DFT results

Al₅Ag₃ [Amm2]
functional: PBEsol
electronic density of states near the Fermi level (within about 0.2 eV): 0.344 states/eV per atom

Pb₂AlPt₃I₂ [Imm2]
functional: rev-vdW-DF2
V/N: 26.4 Å³/atom

ordered SnHf₀.₅Zr₀.₅O₃ [Fm3̄m]
functional: PBEsol
calculated direct band gap: 1.690 eV

AlFeLa₂O₆ [I4/m]
functional: PBEsol
calculated VBM–CBM gap: 0.00 eV

ordered Ge₀.₂₅Si₀.₇₅ [Fmm2]
functional: PET-MAD-S 1.6 (machine-learned potential)
formation energy from the elements: 0.12 eV per atom

Ta₂O₅ (tantala) [Pbam]
functional: MACE-MPA-0 (machine-learned potential)
V/N: 17.4 Å³/atom
measured: Ta2O5 (Pmmm): volume = 12.73 Å³/atom (diffraction)

Ir2PtNiSi4 [Pm], +1.2% biaxial strain in the (100) plane
functional: SevenNet-0 (machine-learned potential)
E_strain: 2.841 meV per atom
average in-plane normal stress (+ tensile, − compressive): 2.642 GPa

K4Mn2O5 [P21/c]
functional: PBE+U
formation energy from the elements: -1.75 eV per atom

ordered GaSe₀.₅S₀.₅, two-dimensional structure
functional: PBEsol+D3(BJ)-ATM+SOC
remark: doubtful
electron affinity: 3.81 eV

TiSTe [P-6m2]
functional: PBE+D3(BJ)
V/N: 21.4 Å³/atom

VWO₄ [Cmmm], +1% biaxial strain in the (010) plane, other dimensions held
functional: PBE
electronic density of states near the Fermi level (within about 0.2 eV): 0.439 states/eV per atom
spin polarization around the Fermi energy: 67.29 %
highest spin magnetic moment among all atomic sites: 1.724 μB
E_strain: 3.560 meV per atom
average in-plane normal stress (+ tensile, − compressive): 5.588 GPa

SnCu₃ [Pmmn], +1.6% biaxial strain in the (001) plane
functional: PBE+D3(BJ)
electronic density of states near the Fermi level (within about 0.2 eV): 0.260 states/eV per atom

PtTiRb₄Br₁₂ [P3̄m1], -0.8% biaxial strain in the (0001) plane
functional: CHGNet 0.3.0+D3(BJ) (machine-learned potential)
E_strain: 0.334 meV per atom
average in-plane normal stress (+ tensile, − compressive): -0.234 GPa

TiSiC₂ [P3m1], P3m1 order with 12% unlike pairs
functional: r²SCAN
remark: doubtful: it includes the strain energy of another functional's geometry
configurational energy (P63mc ordering taken as zero): -54.40 meV per atom

In₂CuAg₅ [Pmm2], +1% uniaxial strain along [010]
functional: PBE
cell parameter a: 4.769 Å
unit-cell parameter b: 5.960 Å
lattice parameter c: 5.151 Å
density ρ: 9.442 g cm⁻³
average distance from each atom to its closest neighbor: 2.912 Å
shortest bond length from In to its first coordination sphere: 2.896 Å

SnSi2 [P-3m1]
functional: WC
electronic density of states near the Fermi level (within about 0.2 eV): 0.262 states/eV per atom

MoReNa₂O₆ [R3̄]
functional: MACE-MPA-0 (machine-learned potential)
remark: without LO-TO splitting
highest Γ-point phonon frequency: 638 cm⁻¹

21R-silicon carbide [R3m], +1.5% uniaxial strain along [0001], other dimensions held
functional: PBE
effective mass of electrons: 0.52 m_e
measured: unstrained SiC (α, wurtzite, P63mc): electron mass = 0.6 m_e

NaBiO3 [R3c]
functional: r²SCAN
effective mass of electrons: 0.66 m_e

AlN [P63/mmc]
functional: PBE+rVV10L
V/N: 15.7 Å³/atom
measured: AlN (P63mc): volume = 10.43 Å³/atom (diffraction)

MgSO₄ (magnesium sulphate) [Cmcm]
functional: PBEsol
softest optical mode frequency at q = 0 (negative if unstable): 102.4 cm⁻¹
average electronic part of the relative permittivity: 2.500
long-wavelength refractive index n∞ averaged over polarisation directions: 1.581
measured: refractive index = 1.56 (orthorhombic, at 589 nm, single value)

BiYLi₂S₄ [C2/m]
functional: SevenNet-l3i5+D3(BJ) (machine-learned potential)
remark: without LO-TO splitting
highest Γ-point phonon frequency: 296 cm⁻¹

ordered Hf₀.₇₅Zr₀.₂₅O₂ [Pmm2], -1.6% biaxial strain in the (100) plane
functional: PET-MAD-S 1.6 (machine-learned potential)
E_strain: 5.696 meV per atom
average in-plane normal stress (+ tensile, − compressive): -5.324 GPa

Sc2InGaO6 [R3], +1% biaxial strain in the (0001) plane
functional: r²SCAN
remark: doubtful
harmonic mean of the directional hole effective masses: 2.343 m_e

CaMn₂SbBi [P3m1], +0.8% uniaxial strain along [11-20]
functional: PBEsol
magnetization M: 0.00 Bohr magnetons per atom

Sn₂Hg₂Mn [Fmmm]
functional: MACE-MPA-0 (machine-learned potential)
softest optical mode frequency at q = 0 (negative if unstable): 24.21 cm⁻¹

CuAu-ordered Ga₀.₅Al₀.₅N [P4̄m2], +3% uniaxial strain along [001], other dimensions held
functional: HSE06@PBE
calculated direct band gap: 3.651 eV

NiCoSi [Pnma]
functional: PET-OMat-S (machine-learned potential)
formation energy from the elements: -0.50 eV per atom

ZrHf₃CN₃ [Pmm2], -1% biaxial strain in the (001) plane
functional: PBEsol
cell parameter a: 3.178 Å
unit-cell parameter b: 4.481 Å
lattice parameter c: 6.470 Å
density ρ: 12.27 g cm⁻³
average distance from each atom to its closest neighbor: 2.238 Å
shortest bond length from Zr to its first coordination sphere: 2.241 Å

Be₃HgS₂Se₂ [Pmm2], +1% biaxial strain in the (010) plane
functional: r²SCAN
V/N: 18.6 Å³/atom

HgBr [I4/mmm], +1.6% uniaxial strain along [100], other dimensions held
functional: rev-vdW-DF2
effective mass of electrons: 0.32 m_e

WO3 [P-421m], +1.5% uniaxial strain along [110], other dimensions held
functional: r²SCAN
average distance from each atom to its closest neighbor: 1.784 Å
shortest bond length from W to its first coordination sphere: 1.764 Å
largest W–ligand distance in the first coordination shell: 2.151 Å